Simulation summary

We ran r2SCAN meta-GGA on ZnPdCuMg (F-43m) and found that its volume is 14.2 Å³/atom.
We ran HSE06 hybrid DFT on W5Mo3 (Pmm2) and found that its volume is 15.9 Å³/atom.
We ran r2SCAN meta-GGA on Y4ScAl5 (P4/mmm) and found that its volume is 22.5 Å³/atom.
We ran rev-vdW-DF2 on Al2S3 (P3m1) and found that its volume is 19.7 Å³/atom.
We ran MACE-MPA-0 (machine-learned potential) on NiZr3O (Cmcm) (+1% biaxial strain in the (001) plane) and found that its volume is 16.7 Å³/atom.
We ran MACE-MPA-0 (machine-learned potential) on SnTiCaO5 (C2/c) (remark: doubtful: it relaxed to a cell whose proportions differ from the given one's by over 8%) and found that its volume is 14.5 Å³/atom.
When Be4Se3S (Amm2) is calculated with B1WC, the volume is 16.9 Å³/atom.
We ran optB88-vdW on Al2GaPd2 (P-3m1) and found that its volume is 16.5 Å³/atom.
When Cd3HgS3Se (R3m) is calculated with DFT (PBEsol), the volume is 25.7 Å³/atom.
Measurements on BaNb2O6 (P21/c) find a volume of 13.86 Å³/atom (diffraction). We ran r2SCAN meta-GGA on BaNb2O6 (barium metaniobate) (C2/m) and found that its volume is 15.7 Å³/atom.
When Y2MgO4 (Cmce) is calculated with DFT (PBEsol), the volume is 12.1 Å³/atom.
We ran PET-MAD-S 1.6+D3(BJ) (machine-learned potential) on Pb2Rb2S3 (C2/m) and found that its volume is 32.0 Å³/atom.
When PtMg2O4 (Cmmm) is calculated with HSE06 hybrid DFT, the volume is 11.0 Å³/atom.
Experiment gives B (R-3m) at ambient pressure a volume of 7.32 Å³/atom (diffraction). We ran DFT-LDA on alpha-B (R-3m) (at 2.5 GPa) and found that its volume is 6.9 Å³/atom.
When Al3Cu2Ru (P-3m1) is calculated with HSE03+SOC, the volume is 13.2 Å³/atom.
When NbPt (Amm2) (-0.5% uniaxial strain along [001]) is calculated with PET-MAD-S 1.6 (machine-learned potential), the volume is 16.6 Å³/atom.
We ran optB86b-vdW on CdZr2Mg2 (I4/mmm) and found that its volume is 21.6 Å³/atom.
We ran rigid-ion Morse (force field) on SnZn4GeO8 (C2/m) and found that its volume is 10.8 Å³/atom.
As measured, TiTe (P63/mmc) has a volume of 20.34 Å³/atom (diffraction). We ran r2SCAN meta-GGA on TiTe (titanium(II) telluride) (P-6m2) and found that its volume is 21.2 Å³/atom.
Experimentally, VPt3 (I4/mmm) has a volume of 14.36 Å³/atom (diffraction). When D022 VPt3 (I4/mmm) is calculated with HSE06 hybrid DFT, the volume is 14.9 Å³/atom.
When Ta3NbCo2 (Fmm2) is calculated with HSE06 hybrid DFT, the volume is 15.2 Å³/atom.
When BTe (R3m) is calculated with r2SCAN+rVV10, the volume is 20.9 Å³/atom.
We ran DFT (PBEsol) on AlSc2N3 (P-3m1) and found that its volume is 10.2 Å³/atom.
When LaYO3 (lanthanum yttriate) (P6_3/mmc) is calculated with r2SCAN meta-GGA, the volume is 16.7 Å³/atom.
When Ag2SrSiS4 (I222) is calculated with optB88-vdW, the volume is 22.4 Å³/atom.
When CaBrF (calcium fluoride bromide) (F-43m) is calculated with PET-MAD-S 1.6 (machine-learned potential), the volume is 22.3 Å³/atom.
We ran DFT (PBEsol) on MoTiN (P31m) and found that its volume is 11.8 Å³/atom.
When Ni3SbSn2 (P6/mmm) is calculated with SevenNet-l3i5 (machine-learned potential), the volume is 17.9 Å³/atom.
We ran r2SCAN+D3(BJ) on InSe (C2/m) and found that its volume is 29.4 Å³/atom.
We ran r2SCAN meta-GGA on Ba2SSe (R-3m) and found that its volume is 34.8 Å³/atom.
When Ga2Au2SeS3 (Cm) is calculated with r2SCAN meta-GGA, the volume is 24.6 Å³/atom.
We ran DFT (PBEsol) on ErCsS2 (R-3m) and found that its volume is 27.7 Å³/atom.